{"formula": "Nb3MoCo8", "sg": "P-4m2", "case": "at 3 GPa", "xc": "DFT (r2SCAN)", "calculated VBM–CBM gap [eV]": 0.0}
{"formula": "MnCoB2", "sg": "I-4m2", "xc": "PET-OMat-S (machine-learned potential)", "single-crystal elastic constant C44 [GPa]": 174.8}
{"formula": "trigonal CdHgS2", "sg": "P3m1", "xc": "DFT-PBEsol", "lowest ω_opt(Γ) (< 0 if imaginary) [cm⁻¹]": 32.73}
{"formula": "Pt3Te2", "case": "isolated sheet, in-plane ε_xx = ε_yy = -1%", "xc": "PET-OMat-S (machine-learned potential)", "lowest ω_opt(Γ) (< 0 if imaginary) [cm⁻¹]": 30.40}
{"formula": "Ca2ZrGeO6", "sg": "Amm2", "xc": "MACE-MPA-0 (machine-learned potential)", "remark": "doubtful: it relaxed to a cell whose proportions differ from the given one's by over 8%", "V/N [A^3/atom]": 14}
{"formula": "2H-SnS2", "sg": "P-3m1", "xc": "PBE+D3(BJ)", "Voigt–Reuss–Hill shear modulus [GPa]": 23.29, "E_Hill [GPa]": 57.42, "single-crystal elastic constant C11 [GPa]": 125.9, "single-crystal elastic constant C12 [GPa]": 32.61, "single-crystal elastic constant C13 [GPa]": 13.65}
{"formula": "monoclinic Ge3Si3N8", "sg": "Cc", "xc": "PBE+D3", "remark": "doubtful", "hole effective mass (harmonic mean over directions) [m_e]": 1.504}
{"formula": "tetragonal PtFe3", "sg": "P4/mmm", "xc": "rSCAN", "DOS near E_F (about ±0.2 eV) [states/eV per atom]": 0.679, "degree of spin polarisation around E_F [%]": -65.04, "largest single-site spin moment (m_max) [μB]": 3.048, "observed": "PtFe3 (Pm-3m): ordered moment 2.7 μB (for Fe)"}